Simulation summary

- ordered Sn1.5Ge1.5N4 in #174, -3% biaxial strain parallel to (0001), zero out-of-plane strain: PBE+D3(BJ) calculated bandgap 1.2 eV
- Ta2MoN3 in P-62m: MACE-MPA-0 (machine-learned potential) (remark: without LO-TO splitting) highest optical phonon frequency at Γ 437 1/cm
- δ-AuSn in P63/mmc: PBE+D3 cell volume per atom 23 Å³ per atom [measured: volume = 22.35 Å³/atom (diffraction)]
- ScBN2 in #160: PET-MAD-S 1.6 (machine-learned potential) (remark: without LO-TO splitting) highest optical phonon frequency at Γ 1029 1/cm
- hexagonal NiTe, -1.5% (0001) biaxial strain: DFT (PBE) average DOS within approximately ±0.2 eV of the Fermi level 0.591 states/eV per atom, average band velocity magnitude at EF 4.957 10⁵ m/s
- CrH2 in Fm-3m: DFT (PBE) (remark: not the ground state) net spin moment 0.3 Bohr magnetons per atom
- ScYO3 in #167, under 2.5 GPa: DFT (PBE) cell volume per atom 14 Å³ per atom
- ordered Sn0.5Si0.5O2 in #65, -0.8% (100) biaxial strain: rigid-ion Morse (force field) cell volume per atom 10 Å³ per atom
- HfWO4 in #65: DFT (PBEsol) cell volume per atom 12 Å³ per atom
- TiNbO4 in #115, under 6 GPa: r2SCAN meta-GGA cell volume per atom 10 Å³ per atom
- SrCaC2O6 in #26, +0.75% (001) biaxial strain: DFT (PBE) (remark: doubtful) directionally averaged hole effective mass (harmonic mean) 4.095 m₀
- InY2AlN4 in P3m1: DFT (PBEsol) C33 156.5 GPa, C44 40.25 GPa